DFT results

Q: What does DFT-PBEsol give for zinc tin nitride (ZnSnN2) [No. 156]?
A: The volume per atom is 13.4 Å³/atom.

Q: What does r2SCAN+rVV10 give for SnO [Cmce] (started as Cmc21)?
A: The volume per atom is 17.6 Å³/atom.
Experimentally, SnO (P4/nmm) has a volume of 17.46 Å³/atom (diffraction).

Q: What does DFT-PBEsol give for Si2GeO6 [C2] (-2% biaxial strain in the (001) plane)?
A: The volume per atom is 12.6 Å³/atom.

Q: What does DFT-PBE give for ZnCd3O4 [No. 215] (-1% (111) biaxial strain)?
A: The volume per atom is 15.6 Å³/atom.

Q: What does rev-vdW-DF2 give for TaNbTe4 [P-6m2] (+2% biaxial strain in the (0001) plane)?
A: The volume per atom is 27.7 Å³/atom.

Q: What does DFT-PBEsol give for In4PAsSb2 [Cm]?
A: The volume per atom is 30.5 Å³/atom.

Q: What does SevenNet-0 (machine-learned potential) give for Pb2SSeTe2 [No. 12]?
A: The volume per atom is 37.7 Å³/atom.

Task: estimate the DFT (r2SCAN) result for Nb4CN3 [No. 221].
Answer: volume per atom 10.9 Å³/atom

Task: estimate the DFT-PBE result for YGa2Al3N6 [No. 156] (+1% (11-20) biaxial strain).
Answer: volume per atom 12.3 Å³/atom

Q: What does PET-MAD-S 1.6 (machine-learned potential) give for SnSi2Ge3 [Cm] (Cm order with 50% unlike pairs)?
A: The volume per atom is 23.6 Å³/atom.

Task: estimate the PBE+U result for MnInF5 [No. 63].
Answer: volume per atom 15.9 Å³/atom

Task: estimate the LAK result for hafnium monosilicide (HfSi) [No. 65].
Answer: volume per atom 17.9 Å³/atom
Measurements on HfSi (Pnma) find a volume of 16.97 Å³/atom (diffraction).

Q: What does DFT (LDA) give for PtAlPb [Imma]?
A: The volume per atom is 18.9 Å³/atom.

Task: estimate the MACE-MPA-0+D3(BJ) (machine-learned potential) result for Cd3HgS4 [No. 156] (uniaxial [11-20] strain of +2%).
Answer: volume per atom 25.6 Å³/atom

Q: What does GFN1-xTB (tight binding) give for AlGa2P3 [No. 119]?
A: The volume per atom is 22.1 Å³/atom.

Q: What does DFT (r2SCAN) give for In2GaAlN4 [I-4]?
A: The volume per atom is 13.0 Å³/atom.